DD-PBE0 predicts that the H_i× defect in trigonal LiBaInCl6 [P312] (27-atom cell) has a theoretical largest gap near EF of 3.304 eV, a theoretical energy gap between occupied and unoccupied states of 2.623 eV, a total magnetic moment per cell of 1 μ_B and a largest local spin magnetic moment μ_spin of 0.372 μ_B. SG4 gives the Li_In defect in chalcopyrite copper indium telluride (1 in 8) a theoretical largest gap near EF of 0.228 eV and a theoretical energy gap between occupied and unoccupied states of 0.000 eV. Experiment gives undoped CuInTe2 (I-42d) a band gap of 0.98 eV.